crystal & symmetry & case & lab value & theory & remark & result \\
\hline
CaLa$_2$ZrO$_6$ & No. 146 & - & - & DFT-r2SCAN & without LO-TO splitting & highest phonon wavenumber at q = 0 (without LO–TO splitting) 651 cm^-1 \\
NbNiRhAl$_3$ & No. 139 & - & - & r2SCAN+rVV10 & - & formation energy per atom -0.7 eV per atom \\
Pb5Se4Te & R3m & on the lattice of Hg5Se4Te & - & DFT-r2SCAN & without LO-TO splitting & highest phonon wavenumber at q = 0 (without LO–TO splitting) 187 cm^-1 \\
ZnGa$_2$SiAs$_4$ & No. 121 & -2% (100) biaxial strain & - & DFT-r2SCAN & - & E$_{strain}$ 7.326 meV atom⁻¹; ⟨σ$_∥$⟩ (tension positive) -2.723 GPa \\
HfTe & No. 187 & - & - & GAM & doubtful: it relaxed to a cell whose proportions differ from the given one's by over 8% & electronic DOS in a window of about ±0.2 eV centered on the Fermi energy 0.142 states/eV per atom \\
Cu$_4$Si & No. 87 & +1.5% [001] uniaxial strain & - & DFT-HSE06 & without LO-TO splitting & highest phonon wavenumber at q = 0 (without LO–TO splitting) 265 cm^-1 \\
FrFeF$_6$ & No. 148 & - & - & HISS & without LO-TO splitting & highest phonon wavenumber at q = 0 (without LO–TO splitting) 704 cm^-1 \\
KHf$_2$N$_3$ & No. 164 & - & - & mBEEF & - & average electron effective mass 0.58 m₀ \\
ordered Mg$_{0.5}$Zn$_{0.5}$S & No. 122 & [110] axis strained by +3%, remaining dimensions unchanged & - & DFT-PBEsol & without LO-TO splitting & highest phonon wavenumber at q = 0 (without LO–TO splitting) 334 cm^-1 \\
NiRh$_2$Al$_3$ & No. 164 & - & - & DFT-PBEsol & - & volume 13 Å3/atom \\
In$_4$AlAsSb$_4$ & No. 160 & - & - & DFT-r2SCAN & without LO-TO splitting & highest phonon wavenumber at q = 0 (without LO–TO splitting) 313 cm^-1 \\
Cs$_2$GeCl$_2$I$_2$ & No. 139 & - & - & DFT-PBEsol & - & formation energy per atom -1.4 eV per atom \\
CuInSe$_2$ & No. 121 & - & CuInSe2 (I-42d): volume = 24.24 Å³/atom (diffraction) & WC & - & volume 25 Å3/atom \\
Mg$_5$CdZn$_4$Sn$_2$ & No. 139 & +0.8% (001) biaxial strain & - & DFT-HSE06 & - & electronic DOS in a window of about ±0.4 eV centered on the Fermi energy 0.307 states/eV per atom \\
ordered W$_{0.25}$Mo$_{0.75}$N & No. 156 & - & - & DFT-HSE06 & - & electronic DOS in a window of about ±0.2 eV centered on the Fermi energy 0.458 states/eV per atom; Voigt–Reuss–Hill shear modulus 62.95 GPa; Hill Young's modulus E$_H$ 176.4 GPa; elastic stiffness coefficient c$_{11}$ 336.3 GPa; elastic stiffness coefficient c$_{12}$ 216.5 GPa; elastic stiffness coefficient c$_{13}$ 268.1 GPa \\
AlPdAu$_6$ & No. 139 & constrained to the MgPdAu$_6$ lattice & - & DFT-r2SCAN & without LO-TO splitting & highest phonon wavenumber at q = 0 (without LO–TO splitting) 200 cm^-1 \\
ZnMoN2 & P63mc & +3% biaxial strain in the (10-10) plane & - & DFT-HSE06 & doubtful & computed direct gap E$_g$,dir 1.711 eV \\
MgTi$_2$Ta & No. 65 & - & - & DFT-PBEsol & - & lowest optical phonon frequency at Γ (imaginary shown as negative) 16.09 cm^-1 \\
Rh3PtAl4 & Pmmm & at 3 GPa & - & r2SCAN+D3(BJ)+SOC & - & electronic DOS in a window of about ±0.2 eV centered on the Fermi energy 0.251 states/eV per atom \\
Lu$_2$MoO$_6$ & No. 121 & - & - & PET-MAD-S 1.6 (machine-learned potential) & - & volume 13 Å3/atom \\
pyrite-type SnO2 & Pa-3 & +1% uniaxial strain along [111] & - & N12 & - & lowest optical phonon frequency at Γ (imaginary shown as negative) 91.66 cm^-1 \\
ZrZnGa2 & P4/mmm & - & - & DFT-r2SCAN & - & lowest optical phonon frequency at Γ (imaginary shown as negative) 119.3 cm^-1 \\
Mg$_3$MoP$_4$ & No. 31 & - & - & DFT-r2SCAN & without LO-TO splitting & highest phonon wavenumber at q = 0 (without LO–TO splitting) 427 cm^-1 \\
Ba$_2$PtAl$_2$ & No. 166 & - & - & DFT-r2SCAN & - & ρλ product along [001] 22.47 10⁻¹⁶ Ω m² \\
LaPtSi & I41md & -0.5% biaxial strain in the (001) plane & - & SCAN+rVV10 & - & electronic DOS in a window of about ±0.2 eV centered on the Fermi energy 0.627 states/eV per atom; E$_{strain}$ 0.669 meV atom⁻¹; ⟨σ$_∥$⟩ (tension positive) -0.846 GPa \\
KNaTiF$_6$ & No. 149 & +1% (10$\bar{1}$0) biaxial strain & - & DFT (LDA) & - & E$_{strain}$ 0.273 meV atom⁻¹; ⟨σ$_∥$⟩ (tension positive) 0.347 GPa \\
CsAg$_2$Cl$_3$ & No. 71 & constrained to the RbAg$_2$Cl$_3$ lattice & - & DFT-r2SCAN & - & computed band gap 2.1 eV \\
Li$_2$MnSnSe$_4$ & No. 82 & -1.5% (001) biaxial strain & - & RS-DDH & - & max. atomic spin moment m$_s$ 4.507 μ_B \\
TiGaSi & No. 63 & at 12 GPa & - & SCAN+rVV10 & - & electronic DOS in a window of about ±0.2 eV centered on the Fermi energy 0.430 states/eV per atom \\
Cs$_4$BeSb$_2$ & No. 166 & - & - & DFT (LDA) & - & computed band gap 1.1 eV \\
ZrTi3S8 & P1 & - & - & DFT-r2SCAN & - & avg. distance from Zr to its 7 NNs 2.594 Å \\
chalcopyrite BeSiAs$_2$ & No. 122 & - & - & RS-DDH & - & computed direct gap E$_g$,dir 1.609 eV \\